With MACE-MPA-0 (machine-learned potential), we obtain for LaTiGe [P4/nmm] a volume of 23.0 Å³ per atom. Experimentally, TaB2 (P6/mmm) has a volume of 8.81 Å³/atom (diffraction). With r²SCAN, we obtain for AlB2-type TaB2 [P6/mmm] a volume of 9.1 Å³ per atom. Calculations on Hf$_{3}$Co$_{4}$Si$_{4}$ [Immm] with GGA-PBEsol yield a volume of 13.5 Å³ per atom. When KTaO3 (Pm-3m) is measured, the volume is 12.69 Å³/atom (298 K, diffraction). Calculations on KTaO3 [R-3] with HSE yield a volume of 15.3 Å³ per atom. Calculations on Zr$_{2}$W$_{2}$C$_{3}$ [R$\bar{3}$m] with PET-OMat-S (machine-learned potential) yield a volume of 12.8 Å³ per atom. With r²SCAN, we obtain for Cd$_{3}$SSe$_{2}$ [Cc] a volume of 27.7 Å³ per atom. Calculations on Sr$_{2}$Ti$_{2}$AsSbOF$_{2}$ [I4mm] with GGA-PBEsol yield a volume of 18.1 Å³ per atom. With r2SCAN+rVV10, we obtain for Zr$_{5}$TiZn$_{6}$ [Cmmm] a volume of 17.7 Å³ per atom. Calculations on ordered Na$_{0.5}$Li$_{1.5}$CO$_{3}$ [P$\bar{3}$m1] with GGA-PBEsol yield a volume of 10.7 Å³ per atom. With BLYP, we obtain for Ti$_{6}$C$_{3}$S$_{2}$ [C2/m] a volume of 14.0 Å³ per atom. With Stillinger-Weber (force field), we obtain for ordered Cd$_{0.5}$Hg$_{0.5}$Se$_{0.25}$S$_{0.75}$ [Cm] a volume of 25.7 Å³ per atom. Calculations on La4InGa3 [R-3m] with PET-MAD-S 1.6 (machine-learned potential) yield a volume of 27.6 Å³ per atom. Calculations on Ti$_{2}$SnO$_{6}$ [P$\bar{3}$1m] with GGA-PBEsol yield a volume of 10.7 Å³ per atom. Calculations on Zr$_{6}$N$_{6}$Te$_{2}$S [P$\bar{3}$1m] with r²SCAN yield a volume of 16.1 Å³ per atom. Calculations on BeZn$_{2}$Se$_{3}$ [P3m1] with GGA-PBEsol yield a volume of 20.5 Å³ per atom. With r²SCAN, we obtain for ZrTa$_{2}$MoSi$_{2}$ [Fmm2] a volume of 16.4 Å³ per atom. With PET-OMat-S+D3(BJ) (machine-learned potential), we obtain for W$_{3}$Se$_{4}$STe [Cm] a volume of 20.4 Å³ per atom. Calculations on Hf$_{3}$FeRh$_{2}$ [P4/mmm] with PET-OMat-S (machine-learned potential) yield a volume of 16.7 Å³ per atom. Calculations on Ru$_{3}$Co$_{3}$Ni$_{2}$ [Pmm2] with r²SCAN (remark: doubtful) yield a volume of 11.9 Å³ per atom. With GGA-PBEsol, we obtain for V$_{5}$RhPt$_{4}$ [P4/mmm] a volume of 13.7 Å³ per atom. Calculations on Nb$_{2}$S [C2/m] with GGA-PBEsol yield a volume of 17.1 Å³ per atom. With HSE, we obtain for Mg2HgZnSe4 [Cm] a volume of 26.3 Å³ per atom. With Stillinger-Weber (force field), we obtain for ordered Cd$_{0.6}$Hg$_{0.4}$Se$_{0.2}$Te$_{0.8}$ [Cm] a volume of 32.5 Å³ per atom. Calculations on ScIrCoIn [F$\bar{4}$3m] with GGA-PBEsol yield a volume of 15.4 Å³ per atom. With GGA-PBEsol, we obtain for Ti2Mo3 [C2/m] a volume of 15.4 Å³ per atom. With PET-MAD-S 1.6 (machine-learned potential), we obtain for HgPb$_{2}$Br$_{4}$ [C2/m] a volume of 41.3 Å³ per atom. Calculations on InBi$_{2}$Se$_{4}$ [R$\bar{3}$m] with LDA+SOC yield a volume of 25.9 Å³ per atom. With GGA-PBEsol, we obtain for ZrTa$_{2}$Ir$_{2}$Ga$_{2}$ [R$\bar{3}$m] a volume of 17.8 Å³ per atom. Calculations on HfRhSi [Pnma] with SevenNet-l3i5 (machine-learned potential) yield a volume of 15.9 Å³ per atom. Calculations on LiMgCdScTe$_{4}$ [C2] with GGA-PBEsol yield a volume of 33.2 Å³ per atom. Calculations on Sn$_{4}$PbGe$_{3}$Se$_{2}$Te$_{6}$ [Pm] with PET-MAD-S 1.6 (machine-learned potential) yield a volume of 30.4 Å³ per atom. Calculations on HfZrTiPd$_{2}$Ni$_{2}$As$_{4}$ [Pm] with GGA-PBEsol yield a volume of 16.1 Å³ per atom.